- KAuSe [Cmcm]: BEEF-vdW atomic volume 32.6 Å^3/atom [measured: volume = 29.27 Å³/atom (diffraction)]
- Mg2CdCu4O7 [R3m]: r2SCAN meta-GGA atomic volume 12.0 Å^3/atom
- SiS [Cmc21], under uniaxial strain of +2.25% in the [100] direction, other dimensions fixed: DFT-LDA strain-induced change in total energy 5.690 meV/atom, σ (uniaxial, tension positive) 3.840 GPa
- TiSnPt3Se10 [P3m1]: r²SCAN+rVV10 volumetric mass density 7.607 g/cm^3, average nearest-neighbour interatomic distance 2.561 angstrom, a-axis lattice constant 3.718 angstrom, unit-cell edge length c 28.10 angstrom, ⟨d⟩ from the Ti site to its 6 NNs 2.592 angstrom
- CoPt2Al2 [Imm2]: DFT (PBEsol) mean density of states in a window of roughly ±0.2 eV centred on E_F 0.651 states/eV per atom
- TiPd2In [P4/mmm]: HSE12s mean density of states in a window of roughly ±0.2 eV centred on E_F 0.342 states/eV per atom, mean magnitude of the group velocity on the Fermi surface 4.998 10⁵ m/s
- A15 Ta3Au, -3% biaxial strain in (111), no Poisson relaxation: r2SCAN meta-GGA average nearest-neighbour interatomic distance 2.629 angstrom, shortest Ta–X distance (X in the first shell) 2.556 angstrom, first-shell Ta bond distance (max.) 3.196 angstrom
- LuNb2Al4 [I4/mmm], +3% (001) biaxial strain: vdW-DF2 mean density of states in a window of roughly ±0.2 eV centred on E_F 0.567 states/eV per atom, strain-induced change in total energy 22.86 meV/atom, average in-plane normal stress (+ tensile, − compressive) 5.912 GPa
- NbRu2In [Fm-3m]: DFT (PBEsol) mean density of states in a window of roughly ±0.2 eV centred on E_F 0.108 states/eV per atom, G_VRH 105.5 GPa, VRH-averaged elastic modulus E 275.3 GPa, elastic constant C11 364.4 GPa, elastic constant C12 170.7 GPa, elastic constant C44 111.7 GPa
- scheelite-type ZrGeO4, -1% (001) biaxial strain: r2SCAN meta-GGA electron effective mass 1.01 m₀
- NiTlSe [C2/m]: OFR2 mean density of states in a window of roughly ±0.2 eV centred on E_F 0.303 states/eV per atom
- Zr4Pt4SnGeSi2 [Pm], under uniaxial strain of +2.4% in the [001] direction, other dimensions fixed: DFT (PBEsol) (remark: doubtful) electron effective mass 1.08 m₀
- HfZr2CrN4 [C2]: PBEsol+DMFT max. long-lived d moment (PM state) 2.589 Bohr magnetons, largest instantaneous d-shell magnetic moment 2.939 Bohr magnetons
- AgCd2InS4 [Cm]: N12 enthalpy of formation -0.44 eV per atom
- TaV2W2Si10 [I4/mmm]: DFT (PBEsol) enthalpy of formation -0.49 eV per atom
- AgBGeO4 [I-4]: DFT (PBEsol) median energy of optical excitations 9.548 eV
- CdBr3 [C2]: HSE06 hybrid DFT calculated smallest direct gap 3.581 eV, directionally averaged hole effective mass (harmonic mean) 1.877 m₀
- Hf2CoNiSi2Ge2 [Pm], ordered Pm structure with 75% unlike-atom pairs: r2SCAN meta-GGA a-axis lattice constant 5.535 angstrom, lattice constant b 3.784 angstrom, unit-cell edge length c 6.233 angstrom, volumetric mass density 9.516 g/cm^3, average nearest-neighbour interatomic distance 2.423 angstrom
- Ir4Zn3In3 [P2/m]: SCAN mean density of states in a window of roughly ±0.2 eV centred on E_F 0.390 states/eV per atom
- ZrNb3Se8 [R-3m], +2.4% (0001) biaxial strain: r²SCAN+rVV10 a-axis lattice constant 7.290 angstrom, unit-cell edge length c 19.05 angstrom, volumetric mass density 5.692 g/cm^3, average nearest-neighbour interatomic distance 2.632 angstrom, shortest Se–X distance (X in the first shell) 2.626 angstrom, first-shell Se bond distance (max.) 2.683 angstrom
- Li2MnBr5 [Cm]: r2SCAN meta-GGA (remark: doubtful) directionally averaged hole effective mass (harmonic mean) 2.768 m₀
- HfGeO4 [Cmmm]: GW (G0W0 from LDA) calculated smallest direct gap 3.595 eV
- Ti2Ru7 [Fmmm], +1.5% uniaxial strain along [001]: r2SCAN meta-GGA first-shell Ti bond distance (max.) 3.229 angstrom, avg. transverse strain ε_T -0.503 %
- C16H10ZnN4O2 [P-1], +1.2% uniaxial strain along [100]: rVV10 (remark: doubtful) electron effective mass 4.84 m₀
- MgCdHg4S2Se4 [P1]: HSE06 hybrid DFT calculated smallest direct gap 0.841 eV
- MgZn3STe3 [R3m]: mBJ electron effective mass 0.28 m₀
- BaScB2O6 [R-3], -2% axial strain in the [1-100] direction: r2SCAN meta-GGA unit-cell edge length c 16.98 angstrom, volumetric mass density 3.816 g/cm^3, average nearest-neighbour interatomic distance 1.584 angstrom, shortest Ba–X distance (X in the first shell) 2.882 angstrom, first-shell Ba bond distance (max.) 3.396 angstrom, avg. transverse strain ε_T 0.761 %
- Na3TeF [Pm-3m], +0.5% (001) biaxial strain: HSE06 hybrid DFT atomic volume 20.8 Å^3/atom
- WIr5Al4 [P4/mmm]: DFT (PBEsol) atomic volume 13.6 Å^3/atom
- PbCd2Se2Te [P3m1]: HSE06 hybrid DFT (remark: doubtful: it includes the strain energy of another functional's geometry) enthalpy of formation -0.52 eV per atom
- OsO4 [I-42m], pressure: 1 GPa: r²SCAN+D3(BJ) (remark: doubtful) directionally averaged hole effective mass (harmonic mean) 4.042 m₀
- ordered Cd0.5Hg0.5S [Cm]: MACE-MPA-0 (machine-learned potential) ΔE relative to the Pna21 configuration -1.934 meV/atom